Q: What does r2SCAN+rVV10 give for Br3Cl3GdK3 (space group P21, #4)?
A: The V/N is 32.5 Å³ per atom.

Task: estimate the r²SCAN result for NaLa<sub>4</sub>Te<sub>5</sub> (space group Immm).
Answer: V/N 34.2 Å³ per atom

Task: estimate the HSEsol result for CrBe<sub>7</sub>Sn<sub>8</sub>Sb<sub>16</sub> (space group I-4).
Answer: V/N 27.7 Å³ per atom

Q: What does r²SCAN give for Ti<sub>2</sub>MoPb (space group Fm-3m)?
A: The V/N is 17.6 Å³ per atom.

Q: What does r²SCAN give for CuGa<sub>14</sub>AlO<sub>24</sub> (space group P1)?
A: The V/N is 10.4 Å³ per atom.

Q: What does r2SCANh give for Ca<sub>4</sub>TiN<sub>4</sub> (space group P-1)?
A: The V/N is 15.6 Å³ per atom.
In the lab, it shows a volume of 15.77 Å³/atom (diffraction).

Q: What does r²SCAN give for Ti<sub>6</sub>Cr<sub>7</sub> (space group R-3m)?
A: The V/N is 13.8 Å³ per atom.

Q: What does r²SCAN give for Nb<sub>2</sub>W (space group Fmmm) (ISPIN = 1)?
A: The V/N is 17.2 Å³ per atom.

Q: What does r²SCAN give for ZrHg<sub>3</sub> (space group Pm-3m)?
A: The V/N is 21.4 Å³ per atom.
In experiments on ZrHg3 (Pm-3m), the volume is 20.79 Å³/atom (diffraction).

Q: What does r²SCAN give for Sr2Ag(AsO4)2 (space group C2/m)?
A: The V/N is 16.0 Å³ per atom.

Task: estimate the r²SCAN result for Hf<sub>2</sub>TiO<sub>6</sub> (space group P2<sub>1</sub>/c).
Answer: V/N 11.1 Å³ per atom

Task: estimate the r²SCAN result for BaInF5 (space group P212121).
Answer: V/N 14.2 Å³ per atom